First-principles data

Fe₂Co₃Ag₃ (space group P4mm, no. 99), +2.4% axial strain in the [100] direction
functional: EAM (force field)
energy difference ΔE with respect to the unstrained lattice: 2.359 meV atom⁻¹
uniaxial stress (+ tensile, − compressive): 2.332 GPa

MoSeTe, sheet, +1.2% biaxial strain in its plane
functional: GGA-PBEsol
remark: doubtful
ionization potential: 5.6 eV

Sn2Se3S (space group R-3m)
functional: LDA
volume: 25 Å³/atom

ordered Sn₀.₂₅Si₀.₂₅Ge₀.₅ (space group P3m1, no. 156), (0001) in-plane biaxial strain of -1.5%
functional: LDA
calculated band gap: 0.0 eV

ordered Sn₀.₅Si₀.₂₅Ge₀.₂₅O₂ (space group Immm, no. 71), (001) in-plane biaxial strain of +3%
functional: GGA-PBE
lattice parameter along the a axis: 6.250 Å
b-axis lattice constant: 6.626 Å
unit cell dimension c: 6.523 Å
density ρ: 5.731 g/cc
avg. NN distance r_NN: 1.923 Å
distance from germanium to the closest atom in its first coordination shell: 1.910 Å

Rb₂Na₂PCl (space group R3̄m, no. 166)
functional: GGA-PBE
formation energy from the elements: -0.6 eV per atom

fluorite-type PtGa2 (space group Fm-3m)
functional: GGA-PBE
bulk modulus: 110 GPa

Au₄PbBi (space group F4̄3m, no. 216), (001) in-plane biaxial strain of +1.6%
functional: GGA-PBE
volume: 22 Å³/atom

ScPb₂NbO₆ (space group Amm2, no. 38)
functional: r²SCAN
remark: doubtful
effective mass of electrons: 1.04 m_0

MgS (magnesium sulfide) (space group P6₃mc, no. 186), (112̄0) in-plane biaxial strain of -2.25%
functional: GGA-PBEsol
volume: 22 Å³/atom
lab value: unstrained MgS (Fm-3m): volume 17.61 Å³/atom (diffraction)

ordered Hg₀.₅Zn₀.₅S (space group P3m1, no. 156)
functional: GGA-PBEsol
elastic stiffness constant C13: 47.91 GPa
elastic stiffness constant C33: 128.0 GPa
elastic stiffness constant C44: 19.83 GPa

Cu2AuIn (space group F-43m), at 4 GPa
functional: PBEsol+D3(BJ)
volume: 14 Å³/atom

InGa3S4 (space group P3m1)
functional: PBE+D3(BJ)
effective mass of electrons: 0.18 m_0

Fe3PtNi (space group P4mm), +2.4% uniaxial strain along [001]
functional: GGA-PBEsol
remark: doubtful
magnetization M: 1.8 μB/atom

Mn2AlAs3 (space group P-6m2)
functional: PET-OMat-S (machine-learned potential)
lowest optical phonon frequency at Γ (imaginary shown as negative): 77.08 cm^-1

CdS (cadmium sulfide) (space group P6₃mc, no. 186)
functional: HSE06@PBE
calculated lowest direct band-gap energy E_dir: 1.939 eV
lab value: CdS (sphalerite, F-43m): band gap 2.4 eV

PdAuSn₈ (space group C222, no. 21), +1.6% axial strain in the [010] direction
functional: vdW-DF-C09
remark: doubtful
density of states N(E) averaged over approximately E_F ± 0.2 eV: 0.421 states/eV per atom

HfTiNbN₃ (space group P3̄m1, no. 164)
functional: LDA
calculated band gap: 0.0 eV

CoNiRuAl (space group I4̄m2, no. 119)
functional: GGA-PBEsol
density of states N(E) averaged over approximately E_F ± 0.2 eV: 1.201 states/eV per atom
mean Fermi velocity ⟨v_F⟩: 2.320 10⁵ m/s
spin polarisation in the vicinity of the Fermi level: -29.07 %
largest on-site spin moment: 1.255 μ_B
direction-averaged ω_p: 4.444 eV
basal-plane Drude plasma energy ħω_p: 4.627 eV

MgZrO₃ (magnesium zirconate) (space group I4/mcm, no. 140)
functional: SCAN
calculated band gap: 2.6 eV

AlBNP (space group P6̄m2, no. 187), (0001) in-plane biaxial strain of -2%
functional: HSE06@PBE
calculated lowest direct band-gap energy E_dir: 0.722 eV

TaSi₅C₅Sn (space group P3, no. 143)
functional: LDA
density of states N(E) averaged over approximately E_F ± 0.4 eV: 0.235 states/eV per atom

NiAl2 (space group P-3m1)
functional: MACE-MPA-0 (machine-learned potential)
volume: 14 Å³/atom

CdSeO₄ (cadmium selenate) (space group Cmcm, no. 63)
functional: GGA-PBE
volume: 15 Å³/atom